Computed values

ordered Sc₀.₅In₀.₂₅Ga₀.₂₅N (R3m, No. 160), substitutional Cd on the In site (Cd_In), 1-in-4 replacement
functional: r²SCAN
calculated largest gap near E_F: 1.399 eV
calculated highest occupied to lowest unoccupied eigenvalue gap: 0.000 eV

LuScCu2O2Se2 (P4mm), neutral H interstitial, 32-atom cell
functional: HSE
remark: doubtful: a missing or small moment may come from starting with too little spin, or none
calculated largest gap near E_F: 1.603 eV
calculated highest occupied to lowest unoccupied eigenvalue gap: 0.000 eV

GeSb₄STe₆ (P-3m1, No. 164)
functional: AK13
calculated largest gap near E_F: 0.460 eV
calculated highest occupied to lowest unoccupied eigenvalue gap: 0.460 eV

RuAl₂ (Fddd, No. 70), substitutional Mn on the Ru site (Mn_Ru), 6.25% Mn-doped
functional: HSE
remark: doubtful: a missing or small moment may come from starting with too little spin, or none
calculated largest gap near E_F: 0.598 eV
calculated highest occupied to lowest unoccupied eigenvalue gap: 0.000 eV
experimental value: undoped RuAl2 (Fddd): band gap = 0.3 eV (polycrystal, 95% dense, Arrhenius fit of resistivity above 500 K)

FeAsO4 (P-1)
functional: r²SCAN
calculated largest gap near E_F: 2.098 eV
calculated highest occupied to lowest unoccupied eigenvalue gap: 2.098 eV

ordered Mg₀.₄Cd₀.₆Se (I-4m2, No. 119), substitutional As on the Se site (As_Se) (site 1 of 3), 1-in-25 replacement
functional: HSE
calculated largest gap near E_F: 1.904 eV
calculated highest occupied to lowest unoccupied eigenvalue gap: 0.000 eV

ordered Mg₀.₂₅Zn₀.₇₅S₀.₅Se₀.₅ (R3m, No. 160)
functional: HSE
calculated largest gap near E_F: 2.647 eV
calculated highest occupied to lowest unoccupied eigenvalue gap: 2.647 eV

SrGe2O5 (P-1), neutral Ge vacancy (site 3 of 3), 48-atom cell
functional: DD-r2SCANH
remark: doubtful
calculated largest gap near E_F: 4.062 eV

Y₃O₄Cl (Cmcm, No. 63), substitutional S on the O site (S_O) (site 1 of 3), 1-in-16 replacement
functional: HSE
calculated largest gap near E_F: 4.967 eV
calculated highest occupied to lowest unoccupied eigenvalue gap: 4.967 eV

Ruddlesden-Popper Ba₂SnO₄ (I4/mmm, No. 139), substitutional vanadium on the Sn site, 1-in-5 replacement
functional: GGA-PBEsol
remark: doubtful
calculated largest gap near E_F: 2.100 eV

Pb₇SSe₂Te₄ (P1, No. 1)
functional: SCAN+rVV10
calculated largest gap near E_F: 0.510 eV
calculated highest occupied to lowest unoccupied eigenvalue gap: 0.510 eV

wolframite-type ScNbO₄, substitutional Zn on the Nb site (Zn_Nb), 1-in-4 replacement
functional: M05-2X
remark: doubtful
calculated largest gap near E_F: 3.301 eV
experimental value: undoped ScNbO4 (monoclinic wolframite-type, P2/c): band gap = 4.8 eV (powder, UV-vis diffuse reflectance)